1. Sc2Te3, sheet: HSEsol ionization energy 5.84 eV
2. cubic Cu2O [Pn-3m], (111) face, slab thickness = 7.3 Å: PBEsol+D3(BJ) ionization energy 4.89 eV [experiment: ionisation energy = 5.78 eV ((111) face, 90 K, 6 eV laser photoemission)]
3. monoclinic HfZrO4 [Pc], (010) face, slab thickness = 5.2 Å: GGA-PBE (remark: doubtful: the cells may differ in a second way, such as a distortion that only some of them made, so their differences needn't come from the stated change) ionization energy 7.46 eV
4. MoSSe, N substitutional on S in a sheet, +1% in-plane biaxial strain, 1 in 12 substituted: HSE (remark: doubtful) ionization energy 5.43 eV
5. In2SeS [P3m1], sheet, 4 layers: r2SCAN+D3(BJ) (remark: doubtful) ionization energy 5.76 eV
6. tetragonal MgPbO2 [P4/nmm], (100) face, slab thickness = 6.4 Å: GGA-PBE ionization energy 5.51 eV
7. LiBGeO4 [I-4], (100) surface, 9.1 Å film: RPBE ionization energy 6.95 eV
8. body-centered tetragonal C, (101) face, film thickness: 4.3 Å, termination: H: HSE ionization energy 4.31 eV
9. wurtzite BN, (10-10) face, slab thickness = 8.8 Å: GGA-PBE ionization energy 6.45 eV
10. hexagonal CdSe, (10-10) face, slab thickness = 7.6 Å: HSE ionization energy 6.26 eV [experiment: CdSe (P63mc): ionisation energy = 6.62 eV (photoemission)]
11. α-cristobalite GeO2 [P41212], (100) face, slab thickness = 9.9 Å: HSE06@PBE ionization energy 9.68 eV
12. tetragonal Al3PAs2 [I-4m2], (100) face, slab thickness = 4.0 Å: r²SCAN ionization energy 5.95 eV
13. CuPt-ordered InAlP2 [R3m], (11-20) face, slab thickness = 10.1 Å: HSE06@PBE ionization energy 5.86 eV
14. monoclinic LiAsSe2 [C2/m], (110) face, slab thickness = 16.2 Å: GGA-PBEsol ionization energy 5.04 eV
15. Ge5Si [Imm2], (010) surface, 12.1 Å film, hydrogen-capped: PBE0@PBE ionization energy 4.97 eV
16. chalcopyrite CuInS2 [I-42d], (110) face, slab thickness = 5.9 Å: GGA-PBE ionization energy 5.23 eV [experiment: CuInS2 (I-42d): ionisation energy = 5.05 eV]
17. R-Nb2O5, (100) face, slab thickness = 19.5 Å: GGA-PBE ionization energy 5.82 eV [experiment: Nb2O5 (phase not stated): ionisation energy = 7.79 eV]
18. CaF2 [Fm-3m], (111) surface, 15.7 Å film: GGA-PBE ionization energy 8.06 eV [experiment: CaF2 (Fm-3m): ionisation energy = 11.96 eV (printed as work function, Fermi energy plus half the gap)]
19. orthorhombic Al5P4As [Imm2], (100) face, slab thickness = 7.8 Å: HSE06@PBE ionization energy 6.13 eV
20. rock-salt PbSe, (110) face, slab thickness = 13.2 Å: GGA-PBE ionization energy 4.68 eV
21. alpha-Al2O3 [R-3c], (0001) surface, 8.7 Å film: HSE06@PBE ionization energy 7.99 eV
22. monoclinic Hf2ZrS5Se [Cm], two-dimensional crystal, number of layers: 1: PBE+D3(BJ) ionization energy 6.06 eV
23. α-GeSe [Pnma], two-dimensional crystal, number of layers: 2: DFT-LDA ionization energy 4.43 eV [experiment: GeSe (orthorhombic (GeS-type, Pnma)): ionisation energy = 5.47 eV (photoemission)]
24. tetragonal Mg4SiGe [P4/mmm], (101) face, slab thickness = 14.5 Å: GGA-PBE ionization energy 3.29 eV